Task: estimate the SCAN+rVV10 result for a neutral C-on-Ge antisite (C<sub>Ge</sub>) (next to 2 C) in orthorhombic ordered Ge<sub>0.4</sub>Si<sub>0.6</sub>C [Imm2] (50-site supercell).
Answer: density of states N(E) averaged over approximately E<sub>F</sub> ± 0.4 eV 0.069 states/eV per atom

Task: estimate the PBEsol result for a Si dopant on a Sb site (Si<sub>Sb</sub>) in rhombohedral Rh<sub>2</sub>BaSb [R-3m] (1 of 8 replaced).
Answer: density of states N(E) averaged over approximately E<sub>F</sub> ± 0.4 eV 0.514 states/eV per atom

Task: estimate the r2SCAN result for Nb6PtAg [Pm-3].
Answer: density of states N(E) averaged over approximately E<sub>F</sub> ± 0.4 eV 1.016 states/eV per atom

Q: What does HSE12 give for a neutral Ni-on-Bi antisite in Ni3In2Bi [P-6m2] (36-atom cell)?
A: The density of states N(E) averaged over approximately E<sub>F</sub> ± 0.4 eV is 0.351 states/eV per atom.

Q: What does WC give for monoclinic SnGa<sub>2</sub>Y<sub>3</sub>Ge [Cm]?
A: The density of states N(E) averaged over approximately E<sub>F</sub> ± 0.4 eV is 0.569 states/eV per atom.

Task: estimate the HSE12 result for a neutral Cu-on-Ir antisite in Ba2IrCu [R3m] (28-atom cell).
Answer: density of states N(E) averaged over approximately E<sub>F</sub> ± 0.4 eV 0.426 states/eV per atom

Task: estimate the HSE06 result for Ag substituting for Pd (next to 3 Ga, 4 Pd, 3 Sc and 1 Zr) in ScZrPd4Ga2 [P-6m2] (1 in 16).
Answer: density of states N(E) averaged over approximately E<sub>F</sub> ± 0.4 eV 0.462 states/eV per atom

Task: estimate the PBEsol result for cubic cobalt metal [Fm-3m].
Answer: density of states N(E) averaged over approximately E<sub>F</sub> ± 0.4 eV 1.146 states/eV per atom, spin polarisation in the vicinity of the Fermi level -60.95 % and max. atomic spin moment m<sub>s</sub> 1.612 μB
Measurements on Co (cubic close-packed (fcc), nanocrystalline, Fm-3m) find an ordered moment of 1.8 μB (film, 21.6 nm, for Co, 300 K, SQUID magnetometry).

Q: What does LDA give for rhombohedral Cr<sub>3</sub>WHf<sub>2</sub> [R-3m]?
A: The density of states N(E) averaged over approximately E<sub>F</sub> ± 0.4 eV is 0.652 states/eV per atom.

Task: estimate the BEEF-vdW result for a neutral Co-on-Nb antisite (Co<sub>Nb</sub>) in rhombohedral Co<sub>7</sub>Mo<sub>3</sub>W<sub>2</sub>Nb [R3m] (52-site supercell).
Answer: density of states N(E) averaged over approximately E<sub>F</sub> ± 0.4 eV 1.293 states/eV per atom, spin polarisation in the vicinity of the Fermi level -10.35 %, net spin magnetisation per cell 14.13 μB and max. atomic spin moment m<sub>s</sub> 1.240 μB

Task: estimate the HSE06 result for rhombohedral Ga<sub>4</sub>Cu<sub>2</sub>NiSr [R-3m].
Answer: density of states N(E) averaged over approximately E<sub>F</sub> ± 0.4 eV 0.286 states/eV per atom

Q: What does SG4 give for Cu3AuAg2Zn8 [Pm]?
A: The density of states N(E) averaged over approximately E<sub>F</sub> ± 0.4 eV is 0.245 states/eV per atom.

Task: estimate the HISS result for a Si dopant on an Al site (Si<sub>Al</sub>) (site 1 of 3) in orthorhombic Al<sub>6</sub>Fe [Cmcm] (1 of 24 replaced).
Answer: density of states N(E) averaged over approximately E<sub>F</sub> ± 0.4 eV 0.223 states/eV per atom

Task: estimate the HSE06 result for Ti2Ga [I4/mmm].
Answer: density of states N(E) averaged over approximately E<sub>F</sub> ± 0.4 eV 0.432 states/eV per atom

Q: What does vdW-DF3-opt2 give for a C dopant on a N site (C<sub>N</sub>) (site 5 of 6) in trigonal TaZr<sub>2</sub>Hf<sub>3</sub>N<sub>6</sub> [P3m1] (1 of 24 replaced)?
A: The density of states N(E) averaged over approximately E<sub>F</sub> ± 0.4 eV is 0.279 states/eV per atom.

Q: What does LDA give for I substituting for S (site 6 of 7) in Nb2W2S7Se [P1] (1 in 28)?
A: The density of states N(E) averaged over approximately E<sub>F</sub> ± 0.4 eV is 0.462 states/eV per atom.